First-principles data

Formula & Symmetry & System & Method & Result & observed \\
\hline
InAlSb$_2$ & P$\bar{4}$m2, #115 & - & GW (G₀W₀@PBE) & computed band gap 1.1 eV & - \\
2H-SiC & P6$_3$mc, #186 & under biaxial strain of -1.6% in the (11$\bar{2}$0) plane & PBE0 & computed smallest direct gap 5.680 eV & unstrained SiC (cubic, F-43m): smallest direct gap 6.0 eV (300 K) \\
MgGeN$_2$ & P3m1, #156 & - & HSE & computed smallest direct gap 1.427 eV & MgGeN2 (Pna21): band gap 4.28 eV (film, optical transmittance) \\
TiSiC$_2$ & P$\bar{4}$m2, #115 & - & PBEsol on HSE06 bands + SOC & electron mobility at 300 K (along c) 1302 cm²/(V s); hole mobility at 300 K (in the basal plane) 108.4 cm²/(V s) & - \\
NaCl-type KBr & - & - & PBE+D3 & hole mass (harmonic mean over directions) 1.348 m_e & - \\
Zn2SeTe & P-4m2 & +1% uniaxial strain along [001] & PET-MAD-S 1.6 (machine-learned potential) & volume 26 Å³/atom & - \\
AgAuSn$_2$ & P$\bar{3}$m1, #164 & - & MACE-MPA-0 (machine-learned potential) & elastic constant C44 16.62 GPa; Poisson's ratio (Hill average) 0.393; longitudinal speed of sound in a polycrystal 2.813 km/s; transverse speed of sound in a polycrystal 1.183 km/s; elastic Debye temperature 137.9 K & - \\
NbMoCo6 & P-6m2 & - & GGA-PBE & density of states within about 0.2 eV of the Fermi level 1.043 states/eV per atom & - \\
cubic Rb$_2$Se & - & under biaxial strain of +2.4% in the (001) plane & GGA-PBEsol & mean electron mass 0.31 m_e & - \\
T2-MgAl2C2 & P-3m1 & -1.6% biaxial strain in the (11-20) plane & GGA-PBEsol & longitudinal speed of sound in a polycrystal 9.754 km/s; transverse speed of sound in a polycrystal 5.830 km/s; elastic Debye temperature 861.1 K & - \\
rock-salt KF & - & under biaxial strain of +1.5% in the (001) plane & PW91 & energy relative to the unstrained cell 2.007 meV/atom; mean in-plane stress, positive in tension 1.002 GPa & - \\
zinc-blende BP & F-43m & +1% uniaxial strain along [111] & GGA-PBEsol & computed band gap 1.1 eV & unstrained BP (F-43m): band gap 2.2 eV (powder, optical spectroscopy) \\
NaCl-type SrS & - & - & PET-MAD-S 1.6+D3(BJ) (machine-learned potential) & mean lattice thermal conductivity at 300 K 14.30 W/(m K); mean lattice thermal conductivity at 300 K with a single isotope of each element 14.42 W/(m K) & - \\
PtS & P42/mmc & - & HSE & computed band gap 1.7 eV & band gap 0.64 eV (thermal gap) \\
Re & Fm$\bar{3}$m, #225 & - & DFT-LDA & computed band gap 0.0 eV & Re (P63/mmc): band gap 0 eV (a metal, no gap) \\
CaPd2As2 & I4/mmm & - & r²SCAN & computed band gap 0.0 eV & band gap 0 eV (a metal, no gap) \\